Calculated properties

Ti-Nb-Al compound TiNbAl₄ (space group F-43m)
functional: PET-MAD-S 1.6 (machine-learned potential)
minimum optical phonon frequency ω_min at the Γ point (imaginary modes negative): 132.2 cm^-1

AlB2-type zirconium boride (space group P6/mmm)
functional: N12
V/N: 10.1 A^3/atom
expt.: volume 10.18 Å³/atom (diffraction)

sodium ruthenium fluoride NaRuF₆ (space group P312)
functional: SevenNet-0 (machine-learned potential)
minimum optical phonon frequency ω_min at the Γ point (imaginary modes negative): 58.96 cm^-1

B2 InPd
functional: HSE
V/N: 17.5 A^3/atom

Ba2YTaO6 (space group C2/m)
functional: HSE
⟨dNN⟩ (Y site, 6-fold coordination): 2.240 Å

ordered Mg₀.₅Cd₀.₂₅Zn₀.₂₅Se₀.₂₅S₀.₇₅ (space group Cm)
functional: GGA-PBEsol
transverse wave speed cT in a polycrystalline solid: 2.346 km s⁻¹
Debye temperature from elastic constants: 276.3 K
hole eff. mass (directional harmonic avg.): 0.448 m₀

sodium strontium bismuth fluoride Na₂SrBiF (space group P4/mmm)
functional: GGA-PBEsol
remark: without LO-TO splitting
top zone-centre optical mode: 208 cm^-1

In₃Zn₃Pt₂PdZr₃ (space group Imm2)
functional: HSE
V/N: 17.9 A^3/atom

GaBiSeTe₂ (space group R-3m)
functional: r²SCAN
remark: doubtful: it includes the strain energy of another functional's geometry
enthalpy of formation: -0.28 eV atom⁻¹

chromium disilicide (space group I4/mmm)
functional: optB88-vdW
enthalpy of formation: -0.20 eV atom⁻¹
expt.: CrSi2 (P6222): formation enthalpy -80 kJ/mol (298 K)

Fe3CoPt2 (space group P4/mmm)
functional: rVV10
total magnetic moment per atom: 1.77 μB per atom

cesium thallium fluoride Cs₃TlF₄ (space group R3m), (0001)-plane biaxial strain: +2%, cell clamped out of plane
functional: r²SCAN
remark: without LO-TO splitting
top zone-centre optical mode: 216 cm^-1

KIBr2 (space group R-3m)
functional: AFQMC
cohesive energy: 2.240 eV atom⁻¹

Mg3Pd6Ag2Au (space group C2/m)
functional: r2SCAN+D3(BJ)
electronic density of states near the Fermi level (within about 0.4 eV): 0.327 states/eV per atom
E_mix (ref. MgPd₂Ag and MgPd₂Au, both P4/mmm): -0.909 meV/atom

LiCu3TiSe4 (space group P-43m)
functional: GGA-PBEsol
elastic stiffness coefficient c44: 17.84 GPa
Hill-averaged Poisson ratio: 0.324
vL (polycrystal): 3.935 km s⁻¹
transverse wave speed cT in a polycrystalline solid: 2.007 km s⁻¹
Debye temperature from elastic constants: 246.6 K

copper silver mercury iodide CuAgHgI₄ (space group I-4)
functional: BEEF-vdW
conduction-band effective mass: 0.26 m₀

indium gallium aluminum nitride In₂Ga₃AlN₆ (space group P3m1)
functional: r²SCAN
V/N: 12.6 A^3/atom

ordered Sr₁.₅Ca₀.₅Li (space group P4/mmm)
functional: SevenNet-0 (machine-learned potential)
shear modulus (VRH average): 5.92 GPa
VRH Young's modulus: 15.12 GPa
elastic stiffness coefficient c11: 20.26 GPa
elastic stiffness coefficient c12: 5.21 GPa
elastic stiffness coefficient c13: 8.92 GPa
elastic stiffness coefficient c33: 14.87 GPa

Ti2Ge (space group I4/mmm)
functional: r²SCAN
crystal density: 5.873 g/cm3
average nearest-neighbor distance ⟨dNN⟩: 2.731 Å
length of lattice vector a: 3.325 Å
lattice parameter c: 8.610 Å
⟨dNN⟩ (Ge site, 12-fold coordination): 2.861 Å

silver tin antimonide AgSnSb (space group F-43m)
functional: LDA
V/N: 24.7 A^3/atom

hafnium ruthenium nitride HfRuN (space group P4/nmm)
functional: OFR2
electronic density of states near the Fermi level (within about 0.2 eV): 0.634 states/eV per atom

Pt-Pd-Li-Ag compound Pt₄Pd₆LiAg (space group I4/mmm)
functional: AM05
remark: doubtful: it includes the strain energy of another functional's geometry
enthalpy of formation: -0.08 eV atom⁻¹

double antiperovskite Na₆OSI₂
functional: MACE-MPA-0 (machine-learned potential)
minimum optical phonon frequency ω_min at the Γ point (imaginary modes negative): 32.95 cm^-1

Hf2SnSe6 (space group P-3m1), +0.5% biaxial strain in the (0001) plane
functional: HSE06+D3
calculated E_gap: 1.25 eV